First-principles data

formula	symmetry	system	functional	remark	ω_max(Γ) [cm^-1]	experiment
SnAs	R3m, rhombohedral	same cell size and shape as BiAs	MACE-MPA-0 (machine-learned potential)	doubtful: it relaxed to a cell whose proportions differ from the given one's by over 8%; without LO-TO splitting	146	-
BaPtCd	P-6m2, hexagonal	-	PBEsol	without LO-TO splitting	155	-
TiBiO3	Pm-3m, cubic	-	PBEsol	without LO-TO splitting	546	-
MoRu2Al	Fm-3m	-	MACE-MPA-0 (machine-learned potential)	without LO-TO splitting	295	-
SnCdTeSe	C2, monoclinic	-	PET-OMAD-S (machine-learned potential)	without LO-TO splitting	134	-
GeTe	Fm-3m, cubic	same cell size and shape as MnTe	SevenNet-l3i5 (machine-learned potential)	without LO-TO splitting	59	unstrained GeTe (rhombohedral ferroelectric, R3m): highest zone-centre phonon 127 cm⁻¹ (Raman scattering)
wurtzite BP	P63mc, hexagonal	(0001) in-plane biaxial strain of +1%	r²SCAN	without LO-TO splitting	801	unstrained BP (zinc blende, F-43m): highest zone-centre phonon 794 cm⁻¹ (300 K, Raman scattering)
GaAlB2N4	Pmm2, orthorhombic	-	rVV10	without LO-TO splitting	1290	-
CuNbO3	R-3	-	PBE	without LO-TO splitting	669	-
ZnCu2	I4/mmm	+2% biaxial strain in the (001) plane	r²SCAN	without LO-TO splitting	199	-
HfS2	-	sheet, +3% uniaxial strain in its plane, at right angles to a shortest lattice vector	PBE	without LO-TO splitting	309	-
zinc-blende SiGe	-	-	PBEsol	without LO-TO splitting	399	Si0.5Ge0.5 (diamond-type random alloy, Fd-3m): highest zone-centre phonon 490 cm⁻¹ (film, 300 K, Raman scattering)
BaZrO3	I4/mcm, tetragonal	-1.5% strain applied along the [001] axis	PBEsol	without LO-TO splitting	808	unstrained BaZrO3 (cubic perovskite, Pm-3m): highest zone-centre phonon 516 cm⁻¹ (single crystal, infrared reflectivity with Kramers-Kronig analysis)
alpha-Ga2O3	R-3c	+1% biaxial strain in the (0001) plane	PET-OMat-S (machine-learned potential)	without LO-TO splitting	630	Ga2O3 (corundum, R-3c): highest zone-centre phonon 686.7 cm⁻¹ (film, Raman scattering)
Hg3SeTe2	P3m1, trigonal	-	Stillinger-Weber (force field)	without LO-TO splitting	204	-
Nb2AsP	P-6m2, hexagonal	-	PBEsol	without LO-TO splitting	370	-
Si3C2Ge	P3m1, trigonal	-	PET-OMat-S (machine-learned potential)	without LO-TO splitting	801	-
HfWSiPd	Pmmm, orthorhombic	P = 5 GPa	PBE	without LO-TO splitting	283	-
rock-salt NbC	Fm-3m	-2.4% biaxial strain in the (001) plane, other dimensions held	MEAM (force field)	without LO-TO splitting	556	unstrained NbC (Fm-3m): zone-centre TO phonon 17 THz, or 567 cm⁻¹ (zone-centre optical mode, TO and LO not distinguished)
orthorhombic PtSi	Pnma	+2% biaxial strain in the (001) plane, other dimensions held	PBEsol	without LO-TO splitting	389	-
AgCuPdIn	F-43m, cubic	-	r2SCAN+rVV10	without LO-TO splitting	177	-
Ruddlesden-Popper Ba2SnO4	-	(001) in-plane biaxial strain of -1.2%	CHGNet 0.3.0+D3(BJ) (machine-learned potential)	without LO-TO splitting	588	-
Cd2ZrSnO6	P4/mmm	-	MACE-MPA-0 (machine-learned potential)	without LO-TO splitting	758	-
CdHgPCl	Pmm2, orthorhombic	ε_biax = +2.4% in the (010) plane, all other strains zero	PBE	without LO-TO splitting	359	-